1. Zr$_{3}$PbO (Cmcm): r²SCAN heat of formation -1.28 eV atom⁻¹
2. CrNi$_{3}$S$_{4}$ (P-43m): PBEsol+SOC magnetic moment per atom 0.08 μ_B/atom
3. Pd$_{2}$Ge$_{3}$ (P6$_{3}$/mmc): r²SCAN cell volume per atom 17.6 A^3/atom
4. cubic LaAlO3 (Pm-3m), -1% biaxial strain in the (001) plane: SevenNet-0 (machine-learned potential) cell volume per atom 10.9 A^3/atom [experiment: unstrained LaAlO3 (Pm-3m): volume = 11.11 Å³/atom (diffraction)]